DFT results

With PET-MAD-S 1.6 (machine-learned potential), we obtain for TiSiC2 [P3m1, No. 156] (remark: without LO-TO splitting) a highest phonon wavenumber at q = 0 (without LO–TO splitting) of 869 cm-1.
With PET-OMat-S (machine-learned potential), we obtain for ZrMnGa2 [Cmmm, No. 65] (remark: without LO-TO splitting) a highest phonon wavenumber at q = 0 (without LO–TO splitting) of 234 cm-1.
With PBEsol, we obtain for ordered NaBr0.75Cl0.25 [Pm-3m, No. 221] (remark: without LO-TO splitting) a highest phonon wavenumber at q = 0 (without LO–TO splitting) of 172 cm-1.
Calculations on AgAlAs2P2 [C2, No. 5] (pressure: 1.5 GPa) with PBEsol (remark: without LO-TO splitting) yield a highest phonon wavenumber at q = 0 (without LO–TO splitting) of 406 cm-1.
Experimentally, unstrained Si (diamond, Fd-3m) has a highest zone-centre phonon of 15.56 THz (Raman spectroscopy). Calculations on Si-XII (ε = +1% along [0001], all other strain components zero) with PBE (remark: without LO-TO splitting) yield a highest phonon wavenumber at q = 0 (without LO–TO splitting) of 465 cm-1.
Calculations on ordered In0.5Ga0.5N [P3m1, No. 156] with PBEsol+D3 (remark: without LO-TO splitting) yield a highest phonon wavenumber at q = 0 (without LO–TO splitting) of 666 cm-1.
When unstrained Ge (4-layer polytype, P63/mmc) is measured, the highest zone-centre phonon is 299 cm⁻¹ (powder, Raman). Calculations on hexagonal-diamond Ge ((0001) biaxial strain, ε = +1.2%) with PBEsol (remark: without LO-TO splitting) yield a highest phonon wavenumber at q = 0 (without LO–TO splitting) of 285 cm-1.
Calculations on WNbO4 [Cmmm, No. 65] (+4.5% biaxial (001) strain at constant perpendicular cell length) with PBEsol (remark: without LO-TO splitting) yield a highest phonon wavenumber at q = 0 (without LO–TO splitting) of 545 cm-1.
Calculations on CuAlSSe [R3m, No. 160] ((11-20) biaxial strain, ε = -2.25%) with PET-MAD-S 1.6 (machine-learned potential) (remark: without LO-TO splitting) yield a highest phonon wavenumber at q = 0 (without LO–TO splitting) of 537 cm-1.
With LDA, we obtain for TaV3C4 [P-6m2, No. 187] (remark: without LO-TO splitting) a highest phonon wavenumber at q = 0 (without LO–TO splitting) of 796 cm-1.
Calculations on BaFCl [F-43m, No. 216] with PBE (remark: without LO-TO splitting) yield a highest phonon wavenumber at q = 0 (without LO–TO splitting) of 192 cm-1.
Calculations on ordered Sn0.5Si0.5O2 [R-3m, No. 166] with rigid-ion Morse (force field) (remark: without LO-TO splitting) yield a highest phonon wavenumber at q = 0 (without LO–TO splitting) of 1047 cm-1.
When GaSb (zinc blende, F-43m) is measured, the highest zone-centre phonon is 225.6 cm⁻¹ (Raman scattering). With LDA, we obtain for wurtzite GaSb (remark: without LO-TO splitting) a highest phonon wavenumber at q = 0 (without LO–TO splitting) of 229 cm-1.
Calculations on Ni4MnCu3 [I4/mmm, No. 139] with MACE-MPA-0 (machine-learned potential) (remark: without LO-TO splitting) yield a highest phonon wavenumber at q = 0 (without LO–TO splitting) of 268 cm-1.
Calculations on rock-salt ZrN [Fm-3m] with r2SCAN (remark: without LO-TO splitting) yield a highest phonon wavenumber at q = 0 (without LO–TO splitting) of 490 cm-1.
With LDA, we obtain for ordered MnSe0.5Te0.5 [P-6m2, No. 187] (remark: without LO-TO splitting) a highest phonon wavenumber at q = 0 (without LO–TO splitting) of 186 cm-1.
Calculations on HgZnS2 [P3m1] with Stillinger-Weber (force field) (remark: without LO-TO splitting) yield a highest phonon wavenumber at q = 0 (without LO–TO splitting) of 449 cm-1.
With PBE+D3(BJ), we obtain for Bi2Te2S [R-3m, No. 166] ((0001) biaxial strain, ε = +1.2%) (remark: without LO-TO splitting) a highest phonon wavenumber at q = 0 (without LO–TO splitting) of 189 cm-1.
Calculations on antiperovskite Ca3SnO [Pm-3m] with r2SCAN (remark: without LO-TO splitting) yield a highest phonon wavenumber at q = 0 (without LO–TO splitting) of 304 cm-1.
With MACE-MPA-0 (machine-learned potential), we obtain for antifluorite Rb2S (remark: without LO-TO splitting) a highest phonon wavenumber at q = 0 (without LO–TO splitting) of 131 cm-1.
Measurements on unstrained CuInO2 (3-layer polytype, R-3m) find a highest zone-centre phonon of 678 cm⁻¹ (powder, Raman). Calculations on 2H-CuInO2 [P63/mmc] (+2% uniaxial strain along [0001]) with PET-OMAD-S (machine-learned potential) (remark: without LO-TO splitting) yield a highest phonon wavenumber at q = 0 (without LO–TO splitting) of 673 cm-1.
With PET-MAD-S 1.6 (machine-learned potential), we obtain for ScGaAl2N4 [Pm] (remark: without LO-TO splitting) a highest phonon wavenumber at q = 0 (without LO–TO splitting) of 742 cm-1.
With PBE+D3, we obtain for ordered InP0.5As0.5 [P3m1, No. 156] (remark: without LO-TO splitting) a highest phonon wavenumber at q = 0 (without LO–TO splitting) of 298 cm-1.
Calculations on MgCdSSe [R3m, No. 160] (-2.4% uniaxial deformation along [0001]) with PBEsol (remark: without LO-TO splitting) yield a highest phonon wavenumber at q = 0 (without LO–TO splitting) of 346 cm-1.